Computed values

| crystal | symmetry | case | method | result | measured |
|---|---|---|---|---|---|
| AsGaMg$_2$ | No. 8 | - | DFT (r2SCAN) | reflectivity (450 nm) 42 %; reflectivity (550 nm) 41 %; reflectivity (633 nm) 45 %; reflectivity (650 nm) 45 % | - |
| HfSe$_2$ | No. 166 | - | hybrid DFT (HSE06) | theoretical direct gap E$_g$^dir 2.23 eV; theoretical band-gap energy (incl. SOC) 0.83 eV; theoretical direct gap E$_g$,dir with spin-orbit coupling included 1.97 eV | HfSe2 (1T): band gap 1.1 eV (indirect); HfSe2 (1T, P-3m1): smallest direct gap 2.02 eV (reflectivity) |
| Sr5Ta5O17 | Pnnm | - | DFT (r2SCAN) | tantalum 5d occupation number per atom 2.5; occupied Ta 5d band centre relative to E$_F$ -7.12 eV; oxygen 2p occupation number per atom 5.0; occupied O 2p band centre relative to E$_F$ -5.92 eV | - |
| MgNi$_2$Sb$_2$Zr | No. 122 | - | DFT (r2SCAN) | shear modulus 71.0 GPa; elastic modulus (E) 176 GPa; Poisson coefficient 0.24; mass per unit volume 7.05 g/cc; hydrostatic bulk modulus 112 GPa; universal anisotropy factor A$_U$ 0.02 | - |
| Be$_2$Cl$_8$CsY | No. 148 | - | r2SCAN+rVV10 | energy above hull (E$_{hull}$) 28 meV atom⁻¹; cohesion energy 4.11 eV atom⁻¹; mass per unit volume 2.88 g/cc | - |
| tau1-Al$_3$Fe$_3$Si$_2$ | - | - | DFT (r2SCAN) | iron 3d occupation number per atom 7.1; occupied Fe 3d band centre relative to E$_F$ -2.06 eV; aluminum 3p occupation number per atom 2.2; occupied Al 3p band centre relative to E$_F$ -4.37 eV; silicon 3p occupation number per atom 2.8; occupied Si 3p band centre relative to E$_F$ -4.74 eV | - |
| H$_4$Np$_2$S | No. 166 | - | DFT (r2SCAN) | volume 12.9 Å³/atom | - |
| Al$_3$MnSc$_2$ | No. 194 | - | DFT (r2SCAN) | free-carrier plasma frequency 2.77 eV; root-mean-square Fermi velocity 3.12 ×10⁵ m/s; ρ$_0$ × λ 21.8 ×10⁻¹⁶ Ω m²; minimum unscreened plasma frequency 2.41 eV; maximum plasma frequency 3.39 eV; resistivity–mean free path product along the best axis 14.9 ×10⁻¹⁶ Ω m² | - |
| YMgCu2Ga2 | P-3m1 | - | DFT (r2SCAN) | Y 4d PDOS at E$_F$ (states/eV/Y atom) 1.04; Cu 3d PDOS at E$_F$ (states/eV/Cu atom) 0.13; Ga 4s PDOS at E$_F$ (states/eV/Ga atom) 0.026; Ga 4p PDOS at E$_F$ (states/eV/Ga atom) 0.57 | - |
| C$_{12}$H$_{12}$EuNaO$_{12}$ | No. 20 | - | r2SCAN+rVV10 | Eu atomic magnetic moment μ(Eu) 5.95 μ_B | - |
| Au$_4$Cu$_2$GaSb | No. 166 | - | DFT (r2SCAN) | reflectivity (450 nm) 62 %; reflectivity (550 nm) 70 %; reflectivity (633 nm) 72 %; reflectivity (650 nm) 73 % | - |
| ScRuSi | Pnma | - | DFT (r2SCAN) | abs(C$_Q$) for Ru 45.0 MHz; highest zero-field quadrupole resonance frequency of the Ru nuclei 13.2 MHz; principal EFG component V$_{zz}$ at the Si site 2.48 ×10²¹ V/m²; EFG asymmetry parameter η at the Si site 0.04 | - |
| Bi$_2$CuO$_4$ | No. 108 | - | hybrid DFT (HSE06) | size of the largest magnetic moment inside any copper atomic sphere 0.70 μ_B | Bi2CuO4 (P4/ncc): ordered moment 0.63 μB (for Cu, very low temperature) |
| Co$_5$TiY$_4$ | No. 123 | - | DFT (r2SCAN) | ε$_1$ at 633 nm 7.1; optical dielectric constant (imaginary part, 633 nm) 21 | - |
| BiNa$_3$Te$_6$Tm$_2$ | No. 12 | - | r2SCAN+rVV10 shifted to the HSE06 gap | index of refraction at 589 nm for light polarized perpendicular to the ab-plane 3.02; refractive index n along [010] at λ = 589 nm 3.36; index of refraction for a-polarized light (589 nm) 3.37 | - |
| Cu$_2$FePt$_3$ | No. 65 | - | DFT (r2SCAN) | free-carrier plasma frequency 3.68 eV; root-mean-square Fermi velocity 4.33 ×10⁵ m/s; ρ$_0$ × λ 17.5 ×10⁻¹⁶ Ω m²; minimum unscreened plasma frequency 3.11 eV; maximum plasma frequency 4.10 eV; resistivity–mean free path product along the best axis 14.7 ×10⁻¹⁶ Ω m² | - |
| B$_2$Ru$_5$SbZr$_2$ | No. 127 | - | DFT (r2SCAN) | volume 13.9 Å³/atom | - |
| AlO$_4$V | No. 186 | - | DFT (r2SCAN) | mass per unit volume 1.88 g/cc | - |
| Na4AgVCl8 | Cmmm | - | r2SCAN+U+rVV10 | principal EFG component V$_{zz}$ at the V site -8.47 ×10²¹ V/m²; EFG asymmetry parameter η at the V site 0.04; abs(C$_Q$) for V 10.7 MHz; highest zero-field quadrupole resonance frequency of the V nuclei 2.28 MHz | - |
| Bi$_2$IrMnO$_8$ | No. 65 | - | r2SCAN+U | Bi 6s PDOS at E$_F$ (states/eV/Bi atom) 0.16; Bi 6p PDOS at E$_F$ (states/eV/Bi atom) 0.029; Mn 3d PDOS at E$_F$ (states/eV/Mn atom) 0.11; Ir 5d PDOS at E$_F$ (states/eV/Ir atom) 0.73; O 2p PDOS at E$_F$ (states/eV/O atom) 0.18 | - |
| ErGaRh | No. 62 | - | DFT (r2SCAN) | nearest-neighbour Rh–Ga distance 2.58 Å; nearest-neighbour Er–Rh distance 2.81 Å | - |
| La$_2$Sn$_2$Zn | No. 12 | - | DFT (r2SCAN) | principal EFG component V$_{zz}$ at the Zn site -0.76 ×10²¹ V/m²; EFG asymmetry parameter η at the Zn site 0.91; abs(C$_Q$) for Zn 2.24 MHz; highest zero-field quadrupole resonance frequency of the Zn nuclei 0.600 MHz | - |
| LiO$_6$RuSr$_3$ | No. 167 | 99Ru Mössbauer spectrum | DFT (r2SCAN) | Ru Mössbauer shift δ (w.r.t. Ru metal) 0.09 mm/s; Ru Mössbauer quadrupole coupling constant e²qQ -0.07 mm/s; principal EFG component V$_{zz}$ at the Ru site -0.95 ×10²¹ V/m²; EFG asymmetry parameter η at the Ru site 0.00 | - |
| Pt$_5$Si$_4$Sr$_2$ | No. 69 | - | DFT (r2SCAN) | reflectivity (450 nm) 40 %; reflectivity (550 nm) 46 %; reflectivity (633 nm) 51 %; reflectivity (650 nm) 51 % | - |